[r²SCAN] AgCdAlTe3 in Cm, no. 8: volume per atom = 32.3 Å3/atom
[r²SCAN] Pd4InGe in Pmc21: volume per atom = 15.8 Å3/atom
[r2SCAN+rVV10] Na3RhF6 in Fm-3m: volume per atom = 13.5 Å3/atom
[HSE06] spinel silver tungstate: volume per atom = 15.0 Å3/atom
[HSE06] potassium scandium tungstate (KScW2O8) in C2/m, no. 12: volume per atom = 12.3 Å3/atom
[r2SCAN+D4] ZnN2H4Te in P1, no. 1, nonmagnetic calculation: volume per atom = 12.9 Å3/atom [observed: ZnN2H4Te (P21): volume = 13.15 Å³/atom (293 K, diffraction)]
[r²SCAN] La3Cu4Ga4 in Immm, no. 71: volume per atom = 20.7 Å3/atom
[GGA-PBEsol] Ge5Te6 in R-3m, no. 166: volume per atom = 26.2 Å3/atom
[r²SCAN] GaAl2N3 in Cm, no. 8: volume per atom = 10.7 Å3/atom
[r²SCAN] K5BiO5 in C2: volume per atom = 19.8 Å3/atom
[r2SCANh] Ba8Ti3Nb4O24 in P3m1, no. 156: volume per atom = 14.0 Å3/atom
[HSE06] strontium hafnate (SrHfO3) in Pnma, no. 62: volume per atom = 13.7 Å3/atom
[r²SCAN] Y2NiIn2Sn4 in Cmmm, no. 65: volume per atom = 24.1 Å3/atom
[r²SCAN] Ba4Ir3O10 in Cmce, no. 64: volume per atom = 14.9 Å3/atom [observed: volume = 14.98 Å³/atom (diffraction)]
[HSE06] TbSbO4 in P-1, no. 2: volume per atom = 12.6 Å3/atom
[r²SCAN] Pb2TeO5 in C2/c, no. 15: volume per atom = 14.8 Å3/atom [observed: volume = 14.66 Å³/atom (diffraction)]